With Meep, on r2SCAN with the gap of HSE06, we obtain for rhombohedral As2 K4 Zn1 (R-3m, rhombohedral) a polarization extinction ratio (PER) of the wire grid at 193 nm of 13.0 dB and a wire-grid polarizer transmittance at 193 nm of 24 %.

Calculations on rock-salt SrSe with r2SCAN+rVV10 yield an average volume per atom of 30 Å^3/atom. Experiment gives it a volume of 30.23 Å³/atom (diffraction).

Calculations on La3AlS6 (Cmc21) with r2SCAN+rVV10 yield a LTC in the direction of easiest heat flow at 300 K from the phonon Boltzmann equation at the r2SCAN level of 3.92 W/m-K.

Calculations on orthorhombic O11 Sr1 Ti5 (Pnma, orthorhombic) with r²SCAN yield an average volume per atom of 12 Å^3/atom.